Simulation summary

Rb2Cu2STe [Amm2] (+3% uniaxial strain along [010]) was studied in vdW-DF2, where its theoretical smallest valence-to-conduction band gap at the same k-point equals 1.562 eV. intermetallic V$_{4}$Ru$_{3}$Co [P4/mmm] was studied in PBEsol, where its heat of formation equals -0.19 eV per atom. CsTlHg2Sb2 [P-3m1] was studied in r2SCAN, where its bulk modulus B$_{0}$ equals 26 GPa. Within r2SCAN, intermetallic YHf$_{2}$Al$_{4}$ [I4/mmm] (-1.6% biaxial strain in the (001) plane) is found to have an E$_{strained}$ − E$_{unstrained}$ of 7.015 meV/atom and a mean biaxial stress (tension positive) of -3.391 GPa. indium selenide chloride [P3m1] was studied in TASK, where its electron band mass equals 0.76 m₀. SrNiGa3 [I4mm] was studied in PET-OMat-S (machine-learned potential) (remark: without LO-TO splitting), where its top zone-centre optical mode equals 214 cm^-1. K$_{3}$NbSe$_{2}$Te$_{2}$ [Fmm2] was studied in r2SCAN, where its m$_{h}$* (harmonic average over directions) equals 0.797 m₀. Within r2SCAN+D3(BJ), carbon dioxide-III [Cmce] is found to have a lowest optical-branch frequency at the BZ center (negative for an imaginary mode) of 60.98 cm^-1. Within r2SCAN+SOC, C15 Co$_{2}$Nb [Fd$\bar{3}$m] is found to have a theoretical band gap E$_{g}$ of 0.00 eV. As measured, Co2Nb (Fd-3m) has a band gap of 0 eV (MgCu2 type, a metal, no gap). Within r2SCAN, LiEuBi [P63/mmc] is found to have a V/N of 27.6 Å^3/atom. ZrNbFe2P2 [Pmn21] (+3% shear strain between [001] and [010]) was studied in PBEsol+DMFT, where its largest local d moment surviving at long times in the paramagnet equals 0.239 Bohr magnetons, its maximum instantaneous local moment of a d shell equals 1.714 Bohr magnetons and its quasiparticle mass enhancement factor m*/m$_{b}$ equals 1.299. Within RPA@r2SCAN, AgAuB2S4 [I-4, No. 82] is found to have a heat of formation of -0.32 eV per atom. NbMoC2 [P-6] was studied in PBEsol (remark: doubtful: the average over energy may be far from the value at the Fermi level itself, and can even change the other way), where its electronic DOS in a window of about ±0.4 eV centered on the Fermi energy equals 0.563 states/eV per atom. Within SevenNet-0 (machine-learned potential), MgPb$_{2}$SeTe$_{2}$ [Immm] is found to have a lowest optical-branch frequency at the BZ center (negative for an imaginary mode) of -121.4 cm^-1. Within r2SCAN, MgHfZnCd [Cm] is found to have a V/N of 19.0 Å^3/atom. Within GLLB-SC, cesium silver bismuth chloride double perovskite [Fm$\bar{3}$m] is found to have a m$_{h}$* (harmonic average over directions) of 0.514 m₀. Within PBEsol, In2SnGeGa2Te6 [Amm2] is found to have a heat of formation of -0.20 eV per atom. Within HSE06, the lithium actinium arsenide Li$_{3}$AcAs$_{2}$ [P$\bar{3}$m1] is found to have a V/N of 20.3 Å^3/atom. Cd$_{5}$S$_{5}$SnTe [P3m1] (on the lattice of Pb5SnS5Te) was studied in HSE12s, where its theoretical band gap E$_{g}$ equals 1.30 eV. Within LAK, Sn3Te4 [R-3m] (+0.75% biaxial strain in the (0001) plane) is found to have an electronic DOS in a window of about ±0.2 eV centered on the Fermi energy of 0.200 states/eV per atom. Na2BrI [Imma] was studied in LDA, where its heat of formation equals -1.66 eV per atom. VPd3 [Pm-3m] (+4.5% uniaxial strain along [001], other dimensions held) was studied in PBEsol+DMFT, where its largest local d moment surviving at long times in the paramagnet equals 1.863 Bohr magnetons, its maximum instantaneous local moment of a d shell equals 2.513 Bohr magnetons and its quasiparticle mass enhancement factor m*/m$_{b}$ equals 2.789. TiCr2Ag9 [P4/mmm] was studied in HSE06, where its heat of formation equals 0.10 eV per atom. palladium sulfide [P6$_{3}$/mmc] was studied in r2SCAN, where its V/N equals 16.3 Å^3/atom. Experiment gives PdS (P42/m) a volume of 17.07 Å³/atom (diffraction). Within HSE06, manganese hexafluorotitanate [P$\bar{1}$] (-3% biaxial strain in the (010) plane) is found to have a maximum spin magnetic moment on a single atom of 4.406 Bohr magnetons. Within r2SCAN+D3(BJ), β-indium monoselenide (-2% uniaxial strain along [0001]) is found to have a V/N of 29.3 Å^3/atom. Within PBEsol, the scandium tin tantalum oxide ScSn$_{2}$TaO$_{6}$ [Fm$\bar{3}$m] is found to have a heat of formation of -2.34 eV per atom. the titanium gallium carbide Ti$_{2}$GaC [R3m] (+2% uniaxial strain along [1-100]) was studied in PBEsol, where its electronic DOS in a window of about ±0.2 eV centered on the Fermi energy equals 0.327 states/eV per atom, its mean Fermi speed equals 4.387 10⁵ m/s, its E$_{strained}$ − E$_{unstrained}$ equals 4.777 meV/atom and its σ$_{uniaxial}$ (tensile > 0) equals 5.604 GPa. C$_{3}$SiTaV [P3m1] (-1% uniaxial strain along [1-100]) was studied in r2SCAN, where its electronic DOS in a window of about ±0.2 eV centered on the Fermi energy equals 0.435 states/eV per atom, its E$_{strained}$ − E$_{unstrained}$ equals 1.190 meV/atom and its σ$_{uniaxial}$ (tensile > 0) equals -3.083 GPa. Within HSE06, the nickel cobalt germanide NiCo$_{6}$Ge [P$\bar{6}$m2] is found to have a net spin moment of 1.50 μB/atom. Within r2SCAN, BaCuLaS$_{2}$Se [Cmcm] (+1.5% biaxial strain in the (100) plane) is found to have a theoretical band gap E$_{g}$ of 1.49 eV. Rb$_{2}$Sb$_{2}$Se$_{3}$Te [P1] was studied in PBEsol, where its electron band mass equals 0.44 m₀.